DFT results

With PBE+D3(BJ), we obtain for a 2D sheet of gamma-indium monoselenide (layer count 1) an EA of 4.37 eV. In experiments on InSe (layered, R3m), the electron affinity is 4.45 eV (few layers).
With GGA-PBEsol, we obtain for a hexagonal Mg2PCl(11-20) slab in P-6m2 (film 11.2 angstroms in thickness) an ionization potential of 4.95 eV.
With GGA-PBE, we obtain for orthorhombic ordered PtGe0.5Si0.5 in Pmma an electronic density of states near the Fermi level (within about 0.2 eV) of 0.183 states/eV per atom.
Calculations on tetragonal ordered InAs0.5P0.5 in P-4m2 with GFN1-xTB (tight binding) yield a highest phonon frequency at q = 0 for the cell used in the calculation of 326.4 1/cm and a mixing energy relative to InP and InAs in the F-43m structure of -25.58 meV/atom.
With LAK, we obtain for a trigonal CaGaGeH(11-20) slab in P3m1 (film 6.2 angstroms in thickness) (remark: doubtful: it includes the strain energy of another functional's geometry) an E_surf of 0.76 J/m².
Calculations on monoclinic Sc2Al3InN6 in C2/m with PET-MAD-S 1.6 (machine-learned potential) yield a formation enthalpy of -1.26 eV/atom.
With LDA, we obtain for monoclinic NbSnS4 in P2/m an electronic density of states near the Fermi level (within about 0.2 eV) of 0.439 states/eV per atom.
Calculations on a neutral Cu-on-Zn antisite in CuZnS2 in P3m1 (under +2% of biaxial strain in the (0001) plane, 36-atom cell, from the pure elements) with r²SCAN yield a defect formation energy of 1.50 eV.
Calculations on monoclinic ordered Hf0.5Ti0.5O2 in P2_1 with GGA-PBEsol yield an average volume per atom of 10.5 Å^3/atom.
Calculations on a monoclinic ZrTiN2O(010) slab in Cc (film 8.1 angstroms in thickness) with GGA-PBE yield a mean nearest-neighbor separation of 1.962 Å, a z_max − z_min of the slab's atomic positions of 6.999 Å and a min. internuclear distance of 1.868 Å.
Calculations on a 4H-silver(0001) slab in P6_3/mmc (film 12.1 angstroms in thickness) with GGA-PBE yield an E_surf of 0.71 J/m². Measurements on Ag (Fm-3m) find a mean surface energy of 1.14 J/m².
With LDA, we obtain for GeSn3PO7 in Pmm2 (far pair) (remark: doubtful: the moment doesn't fit the electron count, so bands are partly filled on this k-mesh) a total magnetic moment per cell of 0.561 Bohr magnetons and a largest local spin magnetic moment μ_spin of 0.211 Bohr magnetons.